DFT results

With MEAM (force field), we obtain for L10 PtFe in P4/mmm, #123 (-4.5% biaxial strain parallel to (110), zero out-of-plane strain) (remark: not the ground state) a ΔE vs. the undeformed cell of 91.58 meV atom⁻¹ and a direction-averaged in-plane stress σ$_{ip}$ (positive for tension) of -27.47 GPa.
With r²SCAN, we obtain for Mg$_{4}$HfSiO$_{8}$ in C2/m, #12 (external pressure of 16 GPa) (remark: doubtful) a directional harmonic mean hole mass ⟨1/m$_{h}$*⟩⁻¹ of 3.376 m₀.
Calculations on HfWSi$_{4}$ in Amm2, #38 with PET-OMat-S (machine-learned potential) yield a frequency of the lowest Γ-point optical mode (negative values denote imaginary frequencies) of 46.35 1/cm.
Calculations on KScSiO$_{4}$ in P6$_{3}$, #173 with PBEsol yield an electron band mass of 0.54 m₀.
With PBEsol, we obtain for SiSn in R3m, #160 ((0001) plane strained biaxially by -1%) a directional harmonic mean hole mass ⟨1/m$_{h}$*⟩⁻¹ of 0.108 m₀, a ΔE vs. the undeformed cell of 2.498 meV atom⁻¹ and a direction-averaged in-plane stress σ$_{ip}$ (positive for tension) of -1.489 GPa.
With SevenNet-0+D3(BJ) (machine-learned potential), we obtain for tetragonal silver monoiodide in P4/nmm, #129 ((001) plane strained biaxially by +3%) a mean atomic volume of 30 Å^3/atom. Experiment gives unstrained AgI (P6mm) a volume of 34.45 Å³/atom (diffraction).
With LDA, we obtain for ScVPSb in P6$_{3}$mc, #186 (external pressure of 20 GPa) (remark: doubtful) an electronic DOS in a window of about ±0.2 eV centered on the Fermi energy of 0.242 states/eV per atom.
With PBEsol, we obtain for KMnH3 in Pm-3m (no spin) (remark: doubtful) an electronic DOS in a window of about ±0.4 eV centered on the Fermi energy of 1.219 states/eV per atom.